Calculated properties

GaLaPb (P6_3/mmc, No. 194) by PBEsol => density 8.616 g/cm^3, average nearest-neighbor distance 2.939 Å, lattice parameter along the a axis 4.664 Å, lattice constant c 8.508 Å, avg. NN distance at the Ga site (3 neighbors) 2.693 Å
O2V (I4/mmm, No. 139), ε_[001] = +3%, uniaxial by SevenNet-0 (machine-learned potential) => strain-induced change in total energy 2.405 meV atom⁻¹, uniaxial stress (tension positive) 1.042 GPa
AlInS3 (P6_3/mmc, No. 194) by revPBE+D3(BJ) => ΔHf -0.90 eV per atom
ordered Hf0.5Zr0.5O2 (Pmmn, No. 59), +1.6% biaxial strain parallel to (001) by PBE (remark: doubtful) => harmonic mean of the directional hole effective masses 1.432 m_e
RuSi (P6_3/mmc, No. 194), starting from the NiAs-type structure by r2SCAN => theoretical energy gap 0.00 eV; vs measured: RuSi (P213): band gap = 0.31 eV (activated resistivity)
O2PbSTi (P4mm, No. 99) by AM05 => mean atomic volume 16.7 A^3/atom
ordered Sn0.5Ge0.5Se (P4/nmm, No. 129) by WC (remark: doubtful: it includes the strain energy of another functional's geometry) => ΔHf -0.14 eV per atom
Fe2MnNi7Pt2 (Pmmm, No. 47), ε_[001] = +1%, uniaxial by PBE => DOS within ~0.4 eV of EF 0.876 states/eV per atom, electron spin polarization in an energy window around EF -36.58 %, maximum site-projected spin moment 3.526 μ_B, strain-induced change in total energy 0.600 meV atom⁻¹, uniaxial stress (tension positive) 1.541 GPa
AgNaO (P4/mmm) by PBEsol => maximum zone-centre phonon frequency ω_max of the modelled cell 618.6 1/cm, shear modulus (VRH average) 34.66 GPa, E_Hill 87.90 GPa, VRH Poisson's ratio 0.268, polycrystalline P-wave velocity 4.545 km/s, speed of sound (shear waves, polycrystal) 2.559 km/s
epsilon-InSe (P-6m2, No. 187), -2.4% biaxial strain parallel to (0001) by PBE+D3(BJ) => lattice parameter along the a axis 3.941 Å, lattice constant c 16.91 Å, density 5.660 g/cm^3, average nearest-neighbor distance 2.640 Å, minimum first-shell distance around In 2.640 Å, first-shell In bond distance (max.) 2.788 Å; vs measured: unstrained InSe (P-6m2): a = 4.005, c = 16.64 Å (X-ray diffraction); unstrained InSe (phase not stated): density = 5.55 g/cm³
B1 ClNa by PBEsol => bulk elastic modulus 26 GPa; vs measured: bulk modulus = 24.3 GPa
double perovskite Cs2F6NaY by PBE (remark: without LO-TO splitting) => highest Γ-point phonon frequency 448 1/cm; vs measured: highest zone-centre phonon = 468 cm⁻¹